First-principles data

| formula | symmetry | case | method | remark | result | experiment |
|---|---|---|---|---|---|---|
| Nb3Pt2Ti4 | P-3m1, #164 | - | OFR2 | doubtful: it includes the strain energy of another functional's geometry | E_form -0.51 eV per atom | - |
| PdSr2 | Pnma, #62 | - | hybrid DFT (HSE06) | - | density of states within about 0.4 eV of the Fermi energy 0.460 states/eV per atom | - |
| SrBiAsS6 | P312 | - | TM | doubtful: the cell and its end members may not have kept one structure | SrBi2S6–SrAs2S6 mixing energy (P-31m endmembers as reference) 15.79 meV/atom | - |
| ordered Sn0.375Ge0.625 | P-43m, #215 | substitutional C on the Sn site, doped with 8.33% carbon | DFT (LDA) | - | density of states within about 0.4 eV of the Fermi energy 0.075 states/eV per atom | - |
| Hf2Ta2Se7Te | Pm | - | HSE06+D3(BJ) | - | density of states within about 0.4 eV of the Fermi energy 0.301 states/eV per atom | - |
| AlZn7 | P-6m2, #187 | neutral Al vacancy, 48-atom simulation cell, Zn-rich chemical potentials | DFT (r2SCAN) | - | energy of formation 0.44 eV | - |
| Ni4AuAl3 | P4/mmm | neutral Ni vacancy, 32-atom cell, from the pure elements | hybrid DFT (HSE06) | doubtful: it includes the strain energy of another functional's geometry | energy of formation 1.00 eV | - |
| stannite Cu2CdSnSe4 | I-42m | Ge substituting for Sn, 1 in 4 | hybrid DFT (HSE06) | doubtful: it includes the strain energy of another functional's geometry | ΔE_sub 0.29 eV | - |
| CuKTe | P63/mmc, #194 | (11-20) face, 4.4 Å thick film | hybrid DFT (HSE06) | - | electron affinity (EA) 1.82 eV | - |
| Cs2Li2Se4Th | C2/m, #12 | neutral Se vacancy (3-fold site), supercell size: 27 atoms | DFT-PBEsol | doubtful | total spin magnetic moment of the cell 0.218 Bohr magnetons; maximum site-projected spin moment 0.033 Bohr magnetons | - |
| Ag2SrTe2 | P-3m1, #164 | (10-11) face, 14.2 Å thick film | DFT-PBEsol | - | valence band maximum below the vacuum level 4.31 eV | - |
| Cu21GeSi2 | Immm, #71 | - | hybrid DFT (HSE06) | - | density of states within about 0.4 eV of the Fermi energy 0.202 states/eV per atom; Cu7Si–Cu7Ge mixing energy (Fm-3m endmembers as reference) -0.458 meV/atom | - |
| HfN2Sc | P4/mmm, #123 | (110) face, 6.7 Å thick film | DFT (LDA) | - | density of states within about 0.2 eV of the Fermi energy 0.212 states/eV per atom | - |
| AlCu3Te4 | P-43m, #215 | substitutional Ga on the Al site, substitution level 1/4 | DFT (r2SCAN) | - | cell length a 5.828 Å; mean distance between the dopant and its 10 nearest neighbours 2.843 Å; volume change per atom -0.068 % | - |
| ordered PbS0.25Te0.75 | P-1, #2 | - | GFN1-xTB (tight binding) | - | average volume per atom 28.0 Å3/atom | - |
| PtSiZr | P-62m, #189 | - | DFT-PBEsol | - | average volume per atom 16.1 Å3/atom | PtSiZr (Pnma): volume = 16.17 Å³/atom (295 K, diffraction) |
| B4CaV | P6/mmm, #191 | - | vdW-DF-C09 | - | density of states within about 0.4 eV of the Fermi energy 0.335 states/eV per atom | - |
| In2GeGa2Te5 | Cm | Al substituting for Ga (site 2 of 2), 1 in 6 | MACE-MPA-0 (machine-learned potential) | - | ΔE_sub -0.12 eV | - |
| N2STe2Y4 | C2/m, #12 | - | AK13 | - | calculated E_gap 1.81 eV | - |
| Bi2Ge2S5 | P-3m1, #164 | two-dimensional crystal, thickness of 2 layers | DFT (LDA) | - | cleavage energy 0.26 J/m^2 | - |
| AlPSZn | Cm, #8 | - | hybrid DFT (HSE06) | - | calculated E_gap 2.98 eV | - |
| ordered Hf0.75Zr0.25N | P-6m2, #187 | - | AM05 | - | density of states within about 0.4 eV of the Fermi energy 0.245 states/eV per atom | - |
| Al2FeMn4V | P4/mmm, #123 | - | mBEEF | doubtful | net spin moment 1.36 Bohr magnetons per atom | - |
| AlBaFSi | P4/nmm, #129 | - | SevenNet-l3i5 (machine-learned potential) | - | average volume per atom 22.1 Å3/atom | - |
| CuIr2La2 | C2/m, #12 | - | DFT-PBEsol | doubtful: it relaxed to a cell whose proportions differ from the given one's by over 8% | density of states within about 0.4 eV of the Fermi energy 0.625 states/eV per atom | - |
| P2Ru2Sr | I4/mmm, #139 | substitutional Cu on the Ru site, substitution level 1/10 | hybrid DFT (HSE06) | - | density of states within about 0.4 eV of the Fermi energy 0.248 states/eV per atom | - |
| Bi2In | P6/mmm, #191 | - | PET-OMat-S (machine-learned potential) | - | average volume per atom 32.2 Å3/atom | - |
| rock-salt CaO | Fm-3m | Ir substituting for Ca, 1 in 16 | DFT-PBEsol | - | total spin magnetic moment of the cell 1 Bohr magnetons | - |
| Mg4NiRh3 | R-3m, #166 | substitutional Sn on the Mg site (next to 3 Ni and 5 Rh), substitution level 1/16 | r2SCAN+rVV10 | - | density of states within about 0.4 eV of the Fermi energy 0.432 states/eV per atom | - |
| Ag2ZnBr4 | P-42m | - | hybrid DFT (HSE06) | - | average volume per atom 32.0 Å3/atom | - |
| ZrBi | P4/nmm | neutral C interstitial, 32-atom cell, Zr-rich | DFT-PBEsol | - | energy of formation 0.99 eV | - |
| Fe4Ni8Y | C2/m, #12 | neutral Fe-on-Ni antisite (14-fold site), 26-atom supercell, elemental reference states | r2SCAN+rVV10 | doubtful: it includes the strain energy of another functional's geometry | energy of formation -0.13 eV | - |